DFT results

According to an estimate of Ce³⁺'s light (PBEsol ΔSCF and a learned potential's force constants, scaled to measurement), ZnCaBaS3 (space group #62) has an estimated photon energy of 5d → 4f emission from trivalent cerium of 2.68 eV.

According to an estimate of Ce³⁺'s light (r²SCAN+U ΔSCF and a learned potential's force constants, scaled to measurement), AlGd3O6 (space group #36) has an estimated photon energy of 5d → 4f emission from trivalent cerium of 2.52 eV.

According to an estimate of Ce³⁺'s light (PBEsol ΔSCF and a learned potential's force constants, scaled to measurement), AcLa3O4Cl4 (space group #25) has an estimated photon energy of 5d → 4f emission from trivalent cerium of 3.44 eV.

According to an estimate of Ce³⁺'s light (r²SCAN+U ΔSCF and a learned potential's force constants, scaled to measurement), Na3La9O27B8 (space group #189) has an estimated photon energy of 5d → 4f emission from trivalent cerium of 2.48 eV.

According to an estimate of Ce³⁺'s light (r²SCAN+U ΔSCF and a learned potential's force constants, scaled to measurement), Ca2P2S6 (space group #14) has an estimated photon energy of 5d → 4f emission from trivalent cerium of 2.73 eV.

At the an estimate of Ce³⁺'s light (r²SCAN+U ΔSCF and a learned potential's force constants, scaled to measurement) level, Ga2CaB2O7 (space group #63) shows an estimated photon energy of 5d → 4f emission from trivalent cerium of 3.96 eV.

According to an estimate of Ce³⁺'s light (PBEsol ΔSCF and a learned potential's force constants, scaled to measurement), ZnCa4O5 (space group #166) has an estimated photon energy of 5d → 4f emission from trivalent cerium of 2.12 eV.

According to an estimate of Ce³⁺'s light (r²SCAN+U ΔSCF and a learned potential's force constants, scaled to measurement), Sr3B2S6 (space group #167) has an estimated photon energy of 5d → 4f emission from trivalent cerium of 2.79 eV.